Computed values

Task: estimate the DFT-PBEsol result for Mg2Zn3Al [R-3m] (remark: without LO-TO splitting).
Answer: highest Γ-point phonon frequency 348 1/cm

Q: What does DFT-PBEsol give for tetragonal HfS [#109] (-3% biaxial (001) strain at constant perpendicular cell length) (remark: without LO-TO splitting)?
A: The highest Γ-point phonon frequency is 385 1/cm.

Task: estimate the PET-OMAD-S (machine-learned potential) result for rhombohedral Al2In3NAs4 [#160] (remark: without LO-TO splitting).
Answer: highest Γ-point phonon frequency 686 1/cm

Q: What does DFT-HSE06 give for monoclinic NbRb4O4 [#12] (remark: without LO-TO splitting)?
A: The highest Γ-point phonon frequency is 729 1/cm.

Task: estimate the DFT-r2SCAN result for SiGe [C2/m] (remark: without LO-TO splitting).
Answer: highest Γ-point phonon frequency 489 1/cm
Experiment gives Si0.5Ge0.5 (diamond-type random alloy, Fd-3m) a highest zone-centre phonon of 490 cm⁻¹ (film, 300 K, Raman scattering).

Task: estimate the r2SCAN+D3(BJ) result for monoclinic BiAlSe [#11] (remark: without LO-TO splitting).
Answer: highest Γ-point phonon frequency 393 1/cm

Q: What does DFT-r2SCAN give for Ba3AsBr3 [Pm-3m] (remark: without LO-TO splitting)?
A: The highest Γ-point phonon frequency is 114 1/cm.

Q: What does SevenNet-0 (machine-learned potential) give for Na2ZnGeS3Te [Cm] (remark: without LO-TO splitting)?
A: The highest Γ-point phonon frequency is 348 1/cm.